Computed values

compound  symmetry  case  method  remark  result  lab value
Zr2PdAl  P4/mmm  (110) surface, 8.5 Å film  DFT (LDA)  doubtful: it includes the strain energy of another functional's geometry  surface formation energy 1.97 J m⁻²  -
mercury zinc telluride HgZn$_{2}$Te$_{3}$  Cc  As replacing Te (site 2 of 3), 16.7% As  DFT-r2SCAN  -  calculated maximum gap around the Fermi energy 0.981 eV; calculated E$_{gap}$ (HOMO-LUMO) 0.000 eV  -
scandium orthoniobate (ScNbO$_{4}$)  Pnc2  Ta replacing Nb, 1 in 8  DFT-HSE06  -  calculated maximum gap around the Fermi energy 4.915 eV; calculated E$_{gap}$ (HOMO-LUMO) 4.915 eV  undoped ScNbO4 (monoclinic wolframite-type, P2/c): band gap = 4.8 eV (powder, UV-vis diffuse reflectance)
Ta$_{2}$NbCo$_{9}$ intermetallic  R$\bar{3}$m  (0001) slab, 12.3 Å film  DFT-r2SCAN  -  mean density of states in a window of roughly ±0.2 eV centred on E$_{F}$ 0.407 states/eV per atom; DOS spin polarization near E$_{F}$ -44.69 %; largest atomic spin magnetic moment 1.404 μ_B  -
PdSnTe4  P2/m  neutral Te vacancy (6-fold site), 24-atom cell  DFT-r2SCAN  -  mean density of states in a window of roughly ±0.4 eV centred on E$_{F}$ 0.434 states/eV per atom  -
copper aluminum gallium bromide Cu$_{2}$AlGaBr$_{8}$  C2  -  DFT (LDA)  doubtful  hole eff. mass (directional harmonic avg.) 1.370 m_e  -
TlF  Pmmn  (010) surface, 17.8 Å film  MS1  -  conduction band minimum below the vacuum level 2.27 eV  -
C49 titanium disilicide  Cmcm  Mo replacing Si (12-fold site), 5% Mo  DFT-PBEsol  -  mean density of states in a window of roughly ±0.4 eV centred on E$_{F}$ 0.383 states/eV per atom  -
FeZnSn2O6  R3  neutral O vacancy (site 1 of 2), 40-atom cell  BEEF-vdW  -  mean density of states in a window of roughly ±0.4 eV centred on E$_{F}$ 0.221 states/eV per atom; DOS spin polarization near E$_{F}$ -91.95 %; total magnetization of the cell 16.01 μ_B; largest atomic spin magnetic moment 3.609 μ_B  -
Ga$_{4}$InAs$_{4}$Sb  Cm  (010) slab, 8.2 Å film  PET-OMat-S (machine-learned potential)  -  surface formation energy 0.48 J m⁻²  -
IrCo$_{3}$Rh$_{4}$Mn$_{4}$Si$_{4}$  P$\bar{4}$3m  -  r²SCAN+rVV10  -  mean density of states in a window of roughly ±0.4 eV centred on E$_{F}$ 0.229 states/eV per atom; DOS spin polarization near E$_{F}$ 92.00 %; largest atomic spin magnetic moment 3.628 μ_B  -
Cu$_{5}$Si$_{2}$S$_{7}$  C2  -  MS-PBEl  -  mean density of states in a window of roughly ±0.4 eV centred on E$_{F}$ 0.436 states/eV per atom  -